DFT results

Calculations on CoNi3Ge2Si2 (Pm) with DFT (PBEsol) yield an E_f of -0.47 eV atom⁻¹.
Calculations on rutile GeO2 (P42/mnm) with WC (remark: doubtful: it includes the strain energy of another functional's geometry) yield an E_f of -1.71 eV atom⁻¹. Experimentally, it has a formation enthalpy of -580.1 kJ/mol (298.15 K).